Simulation summary

When AlBi2O6Ti (#146) is calculated with DFT (PBEsol), the a is 5.515 Å, the cell length c is 13.23 Å, the density is 8.421 g cm⁻³ and the average nearest-neighbor distance ⟨dNN⟩ is 2.002 Å. When BMoTa (#63) is calculated with r2SCAN meta-GGA, the a is 3.254 Å, the b is 14.93 Å, the cell length c is 3.165 Å, the density is 12.43 g cm⁻³ and the average nearest-neighbor distance ⟨dNN⟩ is 2.257 Å. We ran HSE06+D3 on InGa3Te2Se2 (Cm) (-3% uniaxial strain along [010]) and found that its a is 17.34 Å, its b is 3.859 Å, its cell length c is 6.941 Å, its density is 5.329 g cm⁻³, its average nearest-neighbor distance ⟨dNN⟩ is 2.535 Å and its minimum first-shell coordination distance d_min of Ga is 2.479 Å. We ran DFT (PBEsol) on CaO5Te2 (#15) and found that its a is 8.556 Å, its b is 11.47 Å, its cell length c is 5.688 Å, its density is 4.785 g cm⁻³, its average nearest-neighbor distance ⟨dNN⟩ is 1.947 Å and its β angle of the conventional unit cell is 111.1 deg. We ran HSE06+D3 on C20H16Br2 (#2) (-1.6% biaxial strain parallel to (001)) and found that its a is 4.387 Å, its b is 7.358 Å, its cell length c is 12.61 Å, its density is 1.745 g cm⁻³, its average nearest-neighbor distance ⟨dNN⟩ is 1.179 Å and its minimum first-shell coordination distance d_min of H is 1.082 Å. When CaO8SrY4 (#38) is calculated with r2SCAN meta-GGA, the a is 11.00 Å, the b is 3.333 Å, the cell length c is 11.07 Å, the density is 4.999 g cm⁻³, the average nearest-neighbor distance ⟨dNN⟩ is 2.266 Å and the minimum first-shell coordination distance d_min of Ca is 2.309 Å. When Cd2Zn2Hg2S3Se3 (P1) is calculated with r2SCAN meta-GGA, the a is 4.129 Å, the b is 8.314 Å, the cell length c is 9.292 Å, the density is 5.982 g cm⁻³ and the average nearest-neighbor distance ⟨dNN⟩ is 2.467 Å. We ran r2SCAN meta-GGA on CrV2WN4 (P-6m2) (+3% uniaxial strain along [0001]) and found that its a is 2.759 Å, its cell length c is 10.99 Å, its density is 9.021 g cm⁻³, its average nearest-neighbor distance ⟨dNN⟩ is 2.093 Å, its minimum first-shell coordination distance d_min of V is 2.066 Å and its maximum distance from V to its first-shell neighbors is 2.129 Å. When CsNpAgS3 (Cmcm) (+1.2% biaxial strain in the (001) plane) is calculated with DFT (PBEsol), the a is 4.100 Å, the b is 15.27 Å, the cell length c is 10.22 Å, the density is 5.954 g cm⁻³, the average nearest-neighbor distance ⟨dNN⟩ is 2.673 Å and the minimum first-shell coordination distance d_min of Ag is 2.442 Å. In experiments on CsNpAgS3 (Cmcm), a = 4.077, b = 15.144, c = 10.441 Å (100 K, diffraction, on the paper's own axes). We ran HSE06 hybrid DFT on CsPZn (#187) (uniaxial strain ∥ [1-100]: -1.6%) and found that its a is 4.084 Å, its cell length c is 5.833 Å, its density is 4.472 g cm⁻³, its average nearest-neighbor distance ⟨dNN⟩ is 2.818 Å, its minimum first-shell coordination distance d_min of Cs is 3.739 Å and its maximum distance from Cs to its first-shell neighbors is 4.148 Å. We ran r2SCAN meta-GGA on ordered Sn0.25Ge0.625Si0.125 (#25) and found that its a is 4.149 Å, its b is 4.156 Å, its cell length c is 11.77 Å, its density is 5.145 g cm⁻³ and its average nearest-neighbor distance ⟨dNN⟩ is 2.509 Å. When ordered Ba0.5Sr0.5Cl2 (#123) (+0.8% biaxial strain parallel to (110)) is calculated with HSE06 hybrid DFT, the a is 5.076 Å, the cell length c is 7.264 Å, the density is 3.253 g cm⁻³, the average nearest-neighbor distance ⟨dNN⟩ is 3.094 Å, the minimum first-shell coordination distance d_min of Ba is 3.163 Å and the maximum distance from Ba to its first-shell neighbors is 3.163 Å. We ran DFT (PBEsol) on AcHO (#166) and found that its a is 4.162 Å, its cell length c is 20.61 Å, its density is 7.865 g cm⁻³ and its average nearest-neighbor distance ⟨dNN⟩ is 2.537 Å. We ran r2SCAN meta-GGA on indium oxide (#186) (at p = 12 GPa) and found that its a is 7.285 Å, its cell length c is 5.171 Å, its density is 7.758 g cm⁻³, its average nearest-neighbor distance ⟨dNN⟩ is 2.109 Å and its average distance from the In site to its first coordination shell is 2.291 Å. When In2O3 (bcc, Ia-3) at ambient pressure is measured, the density is 7.18 g/cm³. We ran HSE06+D3 on AlB3Ga2N6 (#189) and found that its a is 5.011 Å, its cell length c is 7.315 Å, its density is 2.953 g cm⁻³ and its average nearest-neighbor distance ⟨dNN⟩ is 1.662 Å. We ran r2SCAN meta-GGA on layered perovskite distrontium ruthenate (#139) and found that its a is 3.855 Å, its cell length c is 12.84 Å, its density is 5.926 g cm⁻³ and its average nearest-neighbor distance ⟨dNN⟩ is 2.119 Å. In the lab, it shows a = 3.875, c = 12.728 Å (K2NiF4 type) and a density of 5.911 g/cm³ (K2NiF4 type).